Compound	Space group	System	Functional	Calculated Eg^dir [eV]	measured
LiSr₂NSe	P4/mmm, No. 123	-	MN12-SX	1.223	-
CdSnS₂	C2/m, No. 12	-	HSEsol	0.982	-
ScGaAl₂N₄	P2/m, No. 10	-	SCAN0	4.153	-
BaCaS₂	R3̄m, No. 166	-0.8% biaxial strain in the (0001) plane	DD-r2SCANH	4.273	-
In₃GaS₃Se₃	R3, No. 146	-	HSE	0.423	-
CdBe₇S₅Se₃	P3m1, No. 156	-	DD-r2SCANH	3.514	-
wurtzite AlSb	P6₃mc, No. 186	-2.25% biaxial strain in the (0001) plane, other dimensions held	DD-PBE0	1.694	unstrained AlSb (F-43m): smallest direct gap 2.2 eV
Ra2SrS3	Immm	-	DD-PBE0	3.888	-
MgS	P6₃/mmc, No. 194	on the lattice of MgSe	DSH	4.034	-
Rb₂HgGeSe₄	I4̄2m, No. 121	-0.5% biaxial strain in the (100) plane	HSE	2.699	-
MgMoO₄	Cmcm, No. 63	-	HSE	5.494	MgMoO4 (C2/m): band gap 4.97 eV (single crystal, optical absorption edge)
Rb₄AuHCl₂	P2/m, No. 10	on the lattice of Cs4AuHCl2	r2SCAN0	4.040	-
KNaBa₂Br₆	R3, No. 146	+0.75% biaxial strain in the (0001) plane	GW (G0W0@r2SCAN)	7.077	-
Cu₂HgIn₂Se₃S₂	Cm, No. 8	-	HSE	0.703	-
Cd₂PtO₄	Pbam, No. 55	-	HSE	2.132	-
SrO₃	Aea2, No. 41	+1.5% shear strain between [100] and [010]	HSE	4.418	-